Al5Nb3 (space group P4/mmm, no. 123) was studied in DFT (r2SCAN), where its calculated electronic band gap equals 0.0 eV.
Within hybrid DFT (HSE06), zinc blende indium phosphide (external pressure of 2 GPa) is found to have a calculated electronic band gap of 1.7 eV. Measurements on InP (sphalerite, F-43m) at ambient pressure find a band gap of 1.35 eV (at Γ).
NaInO2 (space group R-3m) was studied in SCAN, where its calculated electronic band gap equals 2.6 eV. In the lab, it shows a band gap of 3.85 eV (powder, diffuse reflectance).
Within DFT (LDA), Al3CoNiPt (space group P4mm, no. 99) is found to have a calculated electronic band gap of 0.0 eV.
cubic potassium tantalate (+1% (001) biaxial strain) was studied in GW (G0W0 from PBE), where its calculated electronic band gap equals 3.3 eV. Measurements on KTaO3 (Pm-3m) find a band gap of 3.5 eV (n-type).
ordered ScSb0.25P0.75 (space group Pm-3m, no. 221) was studied in LAK, where its calculated electronic band gap equals 0.0 eV.
Within DFT-PBEsol, A15 Nb3Sb (external pressure of 9 GPa) is found to have a calculated electronic band gap of 0.0 eV. In the lab, Nb3Sb (A15, Pm-3n) at ambient pressure shows a band gap of 0 eV (a metal, no gap).
Within DFT-PBE, AgAuSn2 (space group P-3m1, no. 164) is found to have a calculated electronic band gap of 0.0 eV.
AlBP2 (space group P3m1, no. 156) (+1% biaxial strain parallel to (11-20), zero out-of-plane strain) was studied in HSE06@PBE, where its calculated electronic band gap equals 1.0 eV.
hexagonal La2O3 (space group P-3m1) (-2.4% uniaxial strain along [0001]) was studied in PBE0@PBE, where its calculated electronic band gap equals 6.3 eV. In experiments on unstrained La2O3 (P-3m1), the band gap is 6.0 eV.
Within vdW-DF-C09, KLiTe (space group P4/nmm) (at 4 GPa) is found to have a calculated electronic band gap of 3.2 eV.
Within RPBE, AlN3ScY (space group P3m1, no. 156) (-2% (0001) biaxial strain) is found to have a calculated electronic band gap of 0.3 eV.
Within DFT (r2SCAN), ordered Si0.5Ge0.5 (space group P-3m1, no. 164) (+2% (0001) biaxial strain) (remark: doubtful: the gap is so narrow that the bands may be crossed or inverted) is found to have a calculated electronic band gap of 0.1 eV. Experimentally, Si0.5Ge0.5 (alloy, amorphous) has an optical gap of 1.43 eV (film, hydrogenated a-Si,Ge:H, about 50 at.% Ge, magnetron sputtered, Tauc plot).
C2GeMo (space group R3m, no. 160) was studied in r²SCAN+SOC, where its calculated electronic band gap equals 0.0 eV.
Within GW (G0W0 from PBE), zinc blende beryllium selenide (space group F-43m, no. 216) is found to have a calculated electronic band gap of 3.7 eV. In experiments on BeSe (F-43m), the band gap is 4.2 eV.
ordered Ge0.25Si0.75 (space group P-4m2, no. 115) was studied in GW (G0W0 from PBE), where its calculated electronic band gap equals 0.9 eV.
Au2S (space group Pn-3m) was studied in HSE06@PBE, where its calculated electronic band gap equals 2.7 eV.
Within HSE06@PBE, antifluorite rubidium selenide (+0.75% (001) biaxial strain) is found to have a calculated electronic band gap of 2.6 eV.
Within GW (G0W0 from PBE), LaYO3 (lanthanum yttrium oxide) (space group P3m1, no. 156) (external pressure of 3 GPa) is found to have a calculated electronic band gap of 5.9 eV.
Within DFT (LDA), CoCu2Mo (space group P4mm, no. 99) is found to have a calculated electronic band gap of 0.0 eV.
hexagonal hafnium diboride was studied in r²SCAN+rVV10, where its calculated electronic band gap equals 0.0 eV. Experiment gives it a band gap of 0 eV (a metal, no gap).
wurtzite boron phosphide (space group P6_3mc, no. 186) was studied in mBJ, where its calculated electronic band gap equals 1.9 eV. When BP (adamantine, F-43m) is measured, the band gap is 2.0 eV (300 K).
wurtzite cadmium selenide was studied in hybrid DFT (HSE06), where its calculated electronic band gap equals 1.6 eV. In the lab, it shows a band gap of 1.7 eV (hexagonal).
Within DFT-PBEsol, CMo2NTi4 (space group P-3m1, no. 164) is found to have a calculated electronic band gap of 0.0 eV.